CuAl2BiSe2 [I-4m2]; HSE; calculated smallest valence-to-conduction band gap at the same k-point 0.639 eV
GaNbO4 [P2/c]; AM05 (remark: doubtful); hole effective mass m_h* harmonically averaged over directions 2.068 m₀
rutile-type silica, -1% uniaxial strain along [100]; B1WC; calculated energy gap 7.4 eV [experiment: unstrained SiO2 (P42/mnm): optical gap = 8.75 eV (single crystal, 290 K, optical absorption threshold)]
Al3AsSb2 [Imm2], at 1.5 GPa; LDA; calculated energy gap 1.0 eV